Formula, Symmetry, Case, experiment, Theory, Remark, Result
Ge3SiC4, P-6m2, "+2% uniaxial strain along [11-20], other dimensions held", -, GW (G0W0 from r²SCAN), -, calculated smallest direct gap 2.066 eV
KYbBr3, "Pm-3m, no. 221", "+1.5% (111) biaxial strain, out-of-plane dimension fixed", -, ωB97X, 4f levels left out, "calculated smallest direct gap 9.544 eV; energy relative to the unstrained cell 2.635 meV/atom; mean in-plane stress, positive in tension 0.760 GPa"
InGa3Al3As7, "R3m, no. 160", "biaxial ε∥ = -1.5%, (0001) plane", -, HSE, -, "calculated smallest direct gap 1.256 eV; hole mass (harmonic mean over directions) 0.259 m_e; energy relative to the unstrained cell 5.480 meV/atom; mean in-plane stress, positive in tension -2.528 GPa"
C6H6S6, "P2_1/c, no. 14", at p = 1.5 GPa, -, HSE06+D3, -, calculated smallest direct gap 3.425 eV
PbAl2ZrO6, "R32, no. 155", -, -, DD-RSH-CAM, -, calculated smallest direct gap 4.478 eV
stibnite Sb2S3, "Pnma, no. 62", -, "smallest direct gap 1.72 eV (single crystal, direct, optical absorption)", HSE06+D3(BJ), -, calculated smallest direct gap 1.981 eV
YLiO2, "P6_3/mmc, no. 194", -, -, HSE, -, calculated smallest direct gap 4.896 eV; hole mass (harmonic mean over directions) 1.338 m_e
monoclinic As2Te3, -, -, "band gap 1.0 eV (monoclinic, 0 K)", r²SCAN+rVV10, -, calculated smallest direct gap 0.630 eV
TeOCl4, "I4/m, no. 87", cell parameters taken from WOCl4, -, rev-vdW-DF2, -, calculated smallest direct gap 0.906 eV
Ag3NbS3Se, "R3m, no. 160", -, -, DD-PBE0, -, calculated smallest direct gap 3.263 eV
α-TeO2, "P4_12_12, no. 92", "biaxial ε∥ = +3%, (001) plane", "unstrained TeO2 (alpha-TeO2 (paratellurite), P41212): smallest direct gap 3.79 eV (powder, diffuse reflectance spectroscopy)", DD-RSH-CAM, -, calculated smallest direct gap 4.745 eV; median energy of the optical transitions 8.058 eV
MgBe4SSe4, "R3m, no. 160", -, -, HSE, -, calculated smallest direct gap 3.876 eV
AlGaO3, "C2/c, no. 15", "+1.6% (001) biaxial strain, out-of-plane dimension fixed", "AlGaO3 (alloy, R-3c): band gap 6.45 eV (film, XPS energy-loss onset)", DD-r²SCANH, -, calculated smallest direct gap 6.215 eV
CsKGe2Sb2, P3m1, -, -, SCAN0, -, calculated smallest direct gap 1.270 eV; median energy of the optical transitions 4.088 eV
C2H5N7O4, "P2_1/c, no. 14", at p = 1.5 GPa, -, HSE06+D3(BJ), -, calculated smallest direct gap 3.404 eV
SnCl2F, "I4/mmm, no. 139", at p = 4 GPa, -, MVS, -, calculated smallest direct gap 2.202 eV